First-principles data

## TiVSn2S8 (P2/m)
r2SCAN+D3(BJ) results
lattice parameter a: 5.711 Å
b: 7.019 Å
lattice constant c: 6.229 Å
volumetric mass density: 3.942 g/cm3
nearest-neighbor distance averaged over all atoms: 2.440 Å
interaxial angle β in the conventional cell: 90.71 degrees

## IrB (Cmcm), (010) biaxial strain, ε = +1.5%
r2SCAN results
lattice parameter a: 4.049 Å
b: 5.782 Å
lattice constant c: 3.994 Å
volumetric mass density: 14.42 g/cm3
nearest-neighbor distance averaged over all atoms: 2.097 Å
minimum first-shell coordination distance d_min of B: 2.097 Å

## orthorhombic SiS2
HSE06+D3 results
lattice parameter a: 5.564 Å
b: 10.18 Å
lattice constant c: 5.534 Å
volumetric mass density: 1.954 g/cm3
nearest-neighbor distance averaged over all atoms: 2.126 Å
minimum first-shell coordination distance d_min of Si: 2.126 Å
measured: a = 5.564 Å (structure determination, on the paper's own axes), density = 2.02 g/cm³ (orthorhombic)

## CrRh2Pb (I4/mmm), (001) biaxial strain, ε = -1%
r2SCAN results
lattice parameter a: 4.125 Å
lattice constant c: 7.430 Å
volumetric mass density: 12.21 g/cm3
nearest-neighbor distance averaged over all atoms: 2.776 Å
minimum first-shell coordination distance d_min of Cr: 2.776 Å
first-shell Cr bond distance (max.): 2.917 Å

## Pt3Rh3Al2 (Pmmm)
r2SCAN results
lattice parameter a: 3.799 Å
b: 3.842 Å
lattice constant c: 7.778 Å
volumetric mass density: 13.87 g/cm3
nearest-neighbor distance averaged over all atoms: 2.699 Å

## BaCu2SnS4 (I222)
HSE06 results
lattice parameter a: 6.382 Å
b: 7.472 Å
lattice constant c: 8.207 Å
volumetric mass density: 4.340 g/cm3
nearest-neighbor distance averaged over all atoms: 2.360 Å
minimum first-shell coordination distance d_min of Ba: 3.314 Å
measured: BaCu2SnS4 (trigonal, P31): density = 4.582 g/cm³ (X-ray density from lattice parameters)

## C3H3BrN2O3 (P21/m), (100) biaxial strain, ε = +1%
HSE06+D3 results
lattice parameter a: 6.778 Å
b: 6.452 Å
lattice constant c: 7.105 Å
volumetric mass density: 2.178 g/cm3
nearest-neighbor distance averaged over all atoms: 1.270 Å
minimum first-shell coordination distance d_min of O: 1.221 Å

## ordered Cd0.5Hg0.5S (Pna21), (001) biaxial strain, ε = -1.5%
HSE06 results
lattice parameter a: 7.132 Å
b: 8.228 Å
lattice constant c: 6.898 Å
volumetric mass density: 6.188 g/cm3
nearest-neighbor distance averaged over all atoms: 2.536 Å
minimum first-shell coordination distance d_min of Hg: 2.550 Å

## ordered MoS0.5Te1.5 (P3m1), P3m1-ordered, unlike-pair fraction 22%
rev-vdW-DF2 results
lattice parameter a: 3.442 Å
lattice constant c: 13.66 Å
volumetric mass density: 7.189 g/cm3
nearest-neighbor distance averaged over all atoms: 2.632 Å

## TiNbSn2As2 (P4mm), (001) biaxial strain, ε = +1.5%
r2SCAN results
lattice parameter a: 3.891 Å
lattice constant c: 8.073 Å
volumetric mass density: 7.173 g/cm3
nearest-neighbor distance averaged over all atoms: 2.697 Å
minimum first-shell coordination distance d_min of Nb: 2.706 Å
first-shell Nb bond distance (max.): 2.986 Å

## Sc2S3 (Fddd), +0.8% uniaxial deformation along [001]
HSE06 results
lattice parameter a: 7.396 Å
b: 10.40 Å
lattice constant c: 22.27 Å
volumetric mass density: 2.885 g/cm3
nearest-neighbor distance averaged over all atoms: 2.554 Å
minimum first-shell coordination distance d_min of Sc: 2.549 Å
measured: unstrained Sc2S3 (Fddd): density = 2.91 g/cm³

## HgCoC4N4Se4 (I-4), +1.6% biaxial strain in the (001) plane
HSE06 results
lattice parameter a: 11.52 Å
lattice constant c: 5.265 Å
volumetric mass density: 3.231 g/cm3
nearest-neighbor distance averaged over all atoms: 1.508 Å
minimum first-shell coordination distance d_min of C: 1.158 Å
first-shell C bond distance (max.): 1.158 Å
measured: unstrained HgCoC4N4Se4 (I-4): a = 11.281, c = 4.621 Å (213 K, diffraction)

## SrTaNO2 (Ima2)
HSE06 results
lattice parameter a: 5.710 Å
b: 5.737 Å
lattice constant c: 7.970 Å
volumetric mass density: 8.003 g/cm3
nearest-neighbor distance averaged over all atoms: 2.123 Å
minimum first-shell coordination distance d_min of Sr: 2.599 Å

## TiCu2Ga5 (I4/mmm), (001) biaxial strain, ε = -0.5%
r2SCAN results
lattice parameter a: 3.815 Å
lattice constant c: 15.70 Å
volumetric mass density: 7.608 g/cm3
nearest-neighbor distance averaged over all atoms: 2.614 Å
minimum first-shell coordination distance d_min of Cu: 2.586 Å
first-shell Cu bond distance (max.): 2.700 Å

## Hf3NbO8 (Cmmm), +4.5% uniaxial deformation along [010]
r2SCAN results
lattice parameter a: 7.110 Å
b: 10.52 Å
lattice constant c: 3.519 Å
volumetric mass density: 9.546 g/cm3
nearest-neighbor distance averaged over all atoms: 2.198 Å
minimum first-shell coordination distance d_min of Nb: 2.195 Å

## SrIrGe3 (I4mm), +0.75% uniaxial deformation along [110]
r2SCAN results
lattice parameter a: 4.493 Å
lattice constant c: 10.08 Å
volumetric mass density: 8.122 g/cm3
nearest-neighbor distance averaged over all atoms: 2.608 Å
minimum first-shell coordination distance d_min of Sr: 3.284 Å
first-shell Sr bond distance (max.): 3.533 Å

## HfSi4C4Sn (Cm), (001) biaxial strain, ε = +1.5%
r2SCAN results
lattice parameter a: 10.41 Å
b: 3.205 Å
lattice constant c: 8.520 Å
volumetric mass density: 5.346 g/cm3
nearest-neighbor distance averaged over all atoms: 1.947 Å
minimum first-shell coordination distance d_min of Si: 1.859 Å

## SrPdS2O (Cmcm)
r2SCAN results
lattice parameter a: 5.152 Å
b: 12.04 Å
lattice constant c: 6.036 Å
volumetric mass density: 4.864 g/cm3
nearest-neighbor distance averaged over all atoms: 2.240 Å

## ordered Mg0.25Zn0.75Se0.75Te0.25 (Amm2)
PBEsol results
lattice parameter a: 4.116 Å
b: 8.244 Å
lattice constant c: 11.66 Å
volumetric mass density: 4.912 g/cm3
nearest-neighbor distance averaged over all atoms: 2.476 Å

## Nb4W5 (I4/mmm), +2.4% uniaxial deformation along [110]
r2SCAN results
lattice parameter a: 9.735 Å
lattice constant c: 3.195 Å
volumetric mass density: 14.17 g/cm3
nearest-neighbor distance averaged over all atoms: 2.739 Å
minimum first-shell coordination distance d_min of Nb: 2.730 Å
first-shell Nb bond distance (max.): 3.357 Å

## PbSi6CGe6 (Cm)
r2SCAN results
lattice parameter a: 16.80 Å
b: 3.844 Å
lattice constant c: 9.527 Å
volumetric mass density: 4.799 g/cm3
nearest-neighbor distance averaged over all atoms: 2.286 Å
interaxial angle β in the conventional cell: 112.1 degrees

## C4H4GaI3N2 (P-1)
r2SCAN+D3(BJ) results
lattice parameter a: 7.199 Å
b: 9.360 Å
lattice constant c: 9.433 Å
volumetric mass density: 3.231 g/cm3
nearest-neighbor distance averaged over all atoms: 1.495 Å
measured: a = 7.149, b = 9.399, c = 9.517 Å (single crystal, 123 K, single-crystal X-ray diffraction, on the paper's own axes)

## AlB2-type TaB2 (P6/mmm), -0.5% uniaxial strain along [0001]
r2SCAN results
lattice parameter a: 3.098 Å
lattice constant c: 3.291 Å
volumetric mass density: 12.29 g/cm3
nearest-neighbor distance averaged over all atoms: 2.003 Å
minimum first-shell coordination distance d_min of Ta: 2.431 Å
first-shell Ta bond distance (max.): 2.431 Å
measured: unstrained TaB2 (C32, P6/mmm): a = 3.065, c = 3.283 Å (73 at% B, quenched); unstrained TaB2 (P6/mmm): density = 12.38 g/cm³

## ScZrRuIn (P4mm)
r2SCAN results
lattice parameter a: 3.249 Å
lattice constant c: 7.409 Å
volumetric mass density: 7.474 g/cm3
nearest-neighbor distance averaged over all atoms: 2.867 Å

## ZrNi2Zn3 (P6/mmm)
r2SCAN results
lattice parameter a: 4.882 Å
lattice constant c: 4.080 Å
volumetric mass density: 7.982 g/cm3
nearest-neighbor distance averaged over all atoms: 2.517 Å

## NiCu5 (Cmmm), at 5 gigapascals
r2SCAN results
lattice parameter a: 3.545 Å
b: 10.53 Å
lattice constant c: 3.513 Å
volumetric mass density: 9.533 g/cm3
nearest-neighbor distance averaged over all atoms: 2.475 Å
minimum first-shell coordination distance d_min of Ni: 2.474 Å

## K2CrAs2O8 (Pba2)
PBE+U results
lattice parameter a: 8.639 Å
b: 8.831 Å
lattice constant c: 5.728 Å

## ordered MgS0.25Se0.5Te0.25 (C222), +1.6% uniaxial deformation along [001]
r2SCAN results
lattice parameter a: 5.939 Å
b: 17.94 Å
lattice constant c: 12.15 Å
volumetric mass density: 3.193 g/cm3
nearest-neighbor distance averaged over all atoms: 2.541 Å
minimum first-shell coordination distance d_min of S: 2.474 Å

## Co2PtPd (Pmmm)
PBEsol results
lattice parameter a: 2.643 Å
b: 3.667 Å
lattice constant c: 5.282 Å
volumetric mass density: 13.60 g/cm3
nearest-neighbor distance averaged over all atoms: 2.614 Å

## SrMoO4 (I41/a), at 16 gigapascals
HSE06 results
lattice parameter a: 5.195 Å
lattice constant c: 11.20 Å
volumetric mass density: 5.438 g/cm3
nearest-neighbor distance averaged over all atoms: 1.865 Å
measured: SrMoO4 (scheelite type, I41/a) at ambient pressure: a = 5.38, c = 11.97 Å; SrMoO4 (scheelite, I41/a) at ambient pressure: density = 4.662 g/cm³

## NbW4Mo5 (P4/mmm), -2% uniaxial deformation along [001]
r2SCAN results
lattice parameter a: 3.188 Å
lattice constant c: 15.56 Å
volumetric mass density: 13.73 g/cm3
nearest-neighbor distance averaged over all atoms: 2.732 Å
minimum first-shell coordination distance d_min of W: 2.725 Å
first-shell W bond distance (max.): 2.742 Å

## CuNbO3 (C2/m), +3% uniaxial deformation along [100]
HSE06 results
lattice parameter a: 9.830 Å
b: 8.452 Å
lattice constant c: 6.856 Å
volumetric mass density: 4.772 g/cm3
nearest-neighbor distance averaged over all atoms: 1.842 Å
minimum first-shell coordination distance d_min of O: 1.771 Å
measured: CuNbO3 (C2/m): a = 9.499, b = 8.439, c = 6.768 Å (powder X-ray diffraction, on the paper's own axes)